DFT results

With PBEsol, we obtain for Mn2PtGe [P4/mmm] a net magnetization of 1.24 μ_B/atom.
Calculations on ordered VW0.5Mo0.5 [Fm-3m, cubic] (under 1.5 GPa) with LDA yield an electronic density of states near the Fermi level (within about 0.2 eV) of 0.651 states/eV per atom and a mean carrier speed at the Fermi energy of 6.794 10⁵ m/s.
Calculations on ordered Sn0.5Ge0.25Si0.25 [C2, monoclinic] (under uniaxial strain of -1.2% in the [100] direction) with r2SCAN yield a cell volume per atom of 27.5 Å³ per atom.
Calculations on LaY3O8 [Cm, monoclinic] with PBEsol yield a K0 of 118 GPa.
With r2SCAN, we obtain for Ga7N3Sb2As2 [P1] a calculated band gap of 0.36 eV.
With HSE06, we obtain for GaB2Sb3 [P3m1, trigonal] (remark: doubtful) a calculated band gap of 0.33 eV.
Calculations on Ti2N [Cmcm] with LDA yield a cell volume per atom of 11.6 Å³ per atom. Experiment gives Ti2N (I41/amd) a volume of 12.58 Å³/atom (diffraction).
Calculations on lanthanum scandate [P21/m, monoclinic] with MS1 (remark: doubtful) yield a hole effective mass mh* harmonically averaged over directions of 2.515 m_0.
With PBEsol, we obtain for CrCo2 [P63/mmc, hexagonal] a K0 of 279 GPa.
With r2SCAN, we obtain for AgInGa4Te2S2Se4 [P2, monoclinic] a maximum zone-centre vibrational frequency of the computational cell of 314.9 1/cm and an AgInGa4S4Se4–AgInGa4Te4Se4 mixing energy (P-42m endmembers as reference) of -1.552 meV/atom.
Calculations on Pb4C3Ge [I-42m, tetragonal] with PET-MAD-S 1.6 (machine-learned potential) yield a cell volume per atom of 21.8 Å³ per atom.
Calculations on InTe [Fm-3m] (+1.2% biaxial strain in the (111) plane) with r2SCAN yield a calculated band gap of 0.00 eV. In the lab, unstrained InTe (tetragonal TlSe-type, I4/mcm) shows a band gap of 0.4 eV (77 K, scanning tunnelling spectroscopy).